LaLuO₆Y₂ [Pm, No. 6] | DFT (LDA) | energy of mixing from LaYO3 and LuYO3 in the P2/m structure: 2.209 meV/atom
TiMoN [P4/mmm] | DFT (LDA) | formation energy: -1.17 eV per atom
BaSn₂SrZn₂ [P3̄m1, No. 164] | DFT-PBEsol | lattice constant a: 4.621 Å | lattice constant c: 9.305 Å | density: 5.723 g/cm³ | mean distance to the nearest neighbour: 2.953 Å
Ca₄MgPd₄Zn [C2/m, No. 12] | DFT (LDA) (remark: doubtful: it includes the strain energy of another functional's geometry) | formation energy: -0.67 eV per atom
C₃Mo₂W [Cm, No. 8] | DFT-HSE06 | volume: 10.2 Å³ per atom
scheelite-type lanthanum arsenate | PBEsol0 | volume: 12.9 Å³ per atom
CdMg₂O₄Zn [P4mm, No. 99], (001)-plane biaxial strain: -4.5% | MACE-MPA-0+D3(BJ) (machine-learned potential) | volume: 10.9 Å³ per atom
LiNi [Pm3̄m, No. 221] | DFT-HSE06 (remark: without LO-TO splitting) | highest zone-center phonon: 422 cm⁻¹
Sc2InGa2N5 [I4mm] | DFT-r2SCAN | hole mass (harmonic mean over directions): 0.638 m_e
In₂SSe₅Y₂ [Cm, No. 8], under uniaxial strain of -4.5% in the [001] direction, other dimensions fixed | DD-RSH-CAM | computed band gap: 1.54 eV
half-Heusler BiCoHf [F4̄3m, No. 216] | DFT-PBEsol (remark: without LO-TO splitting) | highest zone-center phonon: 222 cm⁻¹
AgBa₂FO₂ [R3̄m, No. 166] | DFT-PBEsol | computed smallest direct gap: 2.774 eV
AgLaO [P4/nmm, No. 129] | DFT (LDA) | volume: 19.9 Å³ per atom
Ag₂P₂Sr [I4/mmm, No. 139] | SevenNet-0 (machine-learned potential) (remark: doubtful: the cell is unstable against strain in DFT) | shear modulus (Hill average): 17.79 GPa | Young's modulus (Hill average): 48.89 GPa | elastic constant C11: 95.92 GPa | elastic constant C12: 50.90 GPa | elastic constant C13: 49.10 GPa | elastic constant C33: 91.47 GPa
Al₃BSb₄ [R3m, No. 160] | MACE-MPA-0 (machine-learned potential) | volume: 27.1 Å³ per atom
ScSrTe₄Y [P2/m, No. 10], (001) plane strained biaxially by +2.4%, remaining dimensions unchanged | QSGW | computed smallest direct gap: 1.847 eV
AsOF [P21] | HSE06+D3(BJ) | computed smallest direct gap: 5.803 eV
Ge₂IrMg₄Pd [P6̄m2, No. 187] | DFT-HSE06 | density of states within about 0.2 eV of the Fermi level: 0.151 states/eV per atom
wurtzite GaN [P63mc], +1.2% uniaxial strain along [1-100] | GLLB-SC | computed smallest direct gap: 3.072 eV; vs measured: unstrained GaN (P63mc): band gap 3.4 eV (bulk)
HgMg₂Se₄Zn [I4̄2m, No. 121] | DFT (LDA) | lowest optical phonon at the zone centre (negative if imaginary): 25.50 cm⁻¹
AsCaMoO₆ [P312, No. 149] | r2SCAN+SOC | largest spin moment on one atom: 0.794 μB | largest orbital moment on one atom, in size: 0.006 μB
KNaTl2O2 [Cm] | r2SCAN+D3(BJ)-ATM | static dielectric constant: 9.7
CO2 [C2], -3% biaxial strain in the (001) plane, other dimensions held | DFT-r2SCAN | mean distance to the nearest neighbour: 1.368 Å | shortest distance from O to its first shell of neighbours: 1.353 Å | longest distance from O to its first shell of neighbours: 1.407 Å
A15 V3Pt [Pm-3n], +2.4% biaxial strain in the (001) plane | DFT-PBEsol | lowest optical phonon at the zone centre (negative if imaginary): 82.38 cm⁻¹
GaN₂Sc [R3̄m, No. 166] | evGW0@r2SCAN | computed smallest direct gap: 4.281 eV
Al₂GaN₃ [P6₃mc, No. 186], (0001) plane strained biaxially by +1%, remaining dimensions unchanged | DFT-HSE06 | computed smallest direct gap: 4.460 eV; vs measured: Al2GaN3 (alloy, P63mc): band gap 4.87 eV (film, optical transmittance and reflectance)
BaLi₂Se₂ [P3̄m1, No. 164] | DFT-PBEsol | formation energy: -1.55 eV per atom
Ca₂Co₃Cu₃La₃Li [C2, No. 5] | r2SCAN+rVV10 | formation energy: 0.13 eV per atom
BeHgZn2S4 [R3m] | DFT-r2SCAN (remark: without LO-TO splitting) | highest zone-center phonon: 605 cm⁻¹
MgNY₃ [Pm3̄m, No. 221] | PET-OMAD-S (machine-learned potential) | formation energy: -0.83 eV per atom
CsYS2 [R-3m], on the lattice of CsLaS2 | DD-RSH-CAM | computed band gap: 3.94 eV
Cd4Zn3S5Te2 [R3m], -0.5% biaxial strain in the (0001) plane | Stillinger-Weber (force field) | lowest optical phonon at the zone centre (negative if imaginary): 29.63 cm⁻¹